Compound & Symmetry & Case & Theory & Remark & Result & observed \\
\hline
C40 CrSi$_2$ & P6$_2$22, no. 180 & - & DFT (r2SCAN) & - & calculated bandgap energy 0.6 eV & band gap = 0.4 eV (hexagonal C40, quoted from earlier experiments) \\
hexagonal LaNi$_2$Ga$_3$ & P6/mmm, no. 191 & - & DFT (r2SCAN) & - & volume 16 Å3/atom & - \\
tetragonal ZnAl$_8$As$_9$ & I$\bar{4}$m2, no. 119 & - & DFT (r2SCAN) & - & ΔE$_f$ -0.5 eV/atom & - \\
(GeSi)(Si) (1.38 µm, 2e15 cm⁻³ doping) & - & - & PBE phonon scattering with HSE06-matched bands in an energy-diffusion equation & - & electron drift velocity at the breakdown field 0.836 10⁷ cm/s & - \\
cubic LiLu$_2$Pd (1 1 0) & Fm$\bar{3}$m, no. 225 & - & DFT (r2SCAN) & - & surface energy 1.1 J/m² & - \\
Ta8Nb2Hg4C5 & R-3m & - & DFT (r2SCAN) & - & volume 16 Å3/atom & - \\
orthorhombic IrTe$_2$ & Pnma, no. 62 & - & DFT (r2SCAN) & - & volumetric mass density 10.10 g/cm^3; energy above the convex hull of competing phases 19 meV per atom; cohesive energy of the solid 4.21 eV/atom; total DOS at the Fermi energy 0.27 per eV per atom & IrTe2 (P-3m1): density = 10.3 g/cm³ (X-ray density) \\
zinc-doped AlSb with a dopant concentration of 10^19.3 cm⁻³, annealed at 400 °C after growth at 600 °C, an anion share of 0.9 and a hydrogen partial pressure of 10^−1 bar & - & - & VASP (PBEsol with hybrid band edges) & - & log₁₀(p/cm⁻³) 19.29; acceptor level measured from the valence-band edge 0.0335 eV; supersaturation expressed as a chemical potential difference -0.0919 eV & - \\
AlN:Mg ([Mg] = 10^17.6 cm⁻³, growth temperature 1400 °C, anion share 1) & - & - & HSE (33% exact exchange) & - & acceptor level measured from the valence-band edge 0.908 eV & - \\
tetragonal UAu$_4$Zn$_2$ & I4/mmm, no. 139 & - & DFT (r2SCAN) & - & magnetic moment 0.0 μB per atom & - \\
L12 PdCu$_3$ & - & - & DFT (PBE) & - & ΔE$_f$ -0.1 eV/atom & - \\
tetragonal VSb$_2$ (1 1 0) & I4/mcm, no. 140 & - & DFT (PBE) & - & surface energy 0.5 J/m² & - \\
tetragonal Sc$_4$Pd$_3$ & I4/mmm, no. 139 & - & DFT (r2SCAN) & - & magnetic moment 0.0 μB per atom & - \\
Ba(BrO3)Br & Cmc21 & - & DFT (r2SCAN) & - & magnetic moment 0.0 μB per atom & - \\
RbBeAs & P63/mmc & - & r2SCAN+rVV10 & - & magnetic moment 0.0 μB per atom & - \\
MnP-type PtGe & Pnma & - & DFT (r2SCAN) & - & volumetric mass density 13.54 g/cm^3; energy above the convex hull of competing phases -32 meV per atom; cohesive energy of the solid 5.25 eV/atom; total DOS at the Fermi energy 0.24 per eV per atom & - \\
tetragonal Tm$_2$Pd$_2$Pb & P4/mbm, no. 127 & - & DFT (r2SCAN) & - & volume 22 Å3/atom & volume = 21.30 Å³/atom (diffraction) \\
trigonal TlHfSe$_2$ & P$\bar{3}$m1, no. 164 & - & r2SCAN+rVV10 & - & ΔE$_f$ -1.2 eV/atom & - \\
gallium-doped Si–35% Ge alloy grown at 400 °C with a dopant concentration of 10^20 cm⁻³ & - & - & our DFT code (r2SCAN) & an upper limit & common logarithm of the compensating charge per cubic centimetre 12 & - \\
hexagonal AgW$_2$N$_3$ & P6$_3$/mmc, no. 194 & - & the learned potential PET-MAD, at its own relaxed structure and not DFT's & - & V$_0$ (MLIP-relaxed structure) 11.55 Å3/atom; MLIP formation energy (MLIP-relaxed structures) -0.284 eV/atom; ML-potential decomposition energy (negative if stable, all structures relaxed with the same potential) 123 meV per atom & - \\
RbTa(BO3)2 & R-3 & - & DFT (r2SCAN) & - & volumetric mass density 4.84 g/cm^3; energy above the convex hull of competing phases 11 meV per atom; cohesive energy of the solid 6.55 eV/atom & - \\
NdRh2In7 & P4/mmm & - & DFT (r2SCAN) & - & volumetric mass density 8.23 g/cm^3; energy above the convex hull of competing phases 126 meV per atom; total DOS at the Fermi energy 0.45 per eV per atom & - \\
Y2Ir3Si & P63/mmc & (10-12) surface & PET-MAD, on a structure that it relaxed and DFT didn't & - & carbon adatom adsorption energy E$_{ad}$ predicted by an ML potential on its own relaxed structure 1.46 eV & - \\
rhombohedral Na$_3$SbS$_4$ & R3c, no. 161 & - & DFT (r2SCAN) & - & magnetic moment 0.0 μB per atom & - \\